DFT results

Formula; Symmetry; Case; lab value; Theory; Volume [Å3/atom]
CH7N7O4; Pc, No. 7; under biaxial strain of -2% in the (001) plane; unstrained CH7N7O4 (Pc): volume = 9.59 Å³/atom (293 K, diffraction); PET-OMAD-S+D3(BJ) (machine-learned potential); 8.8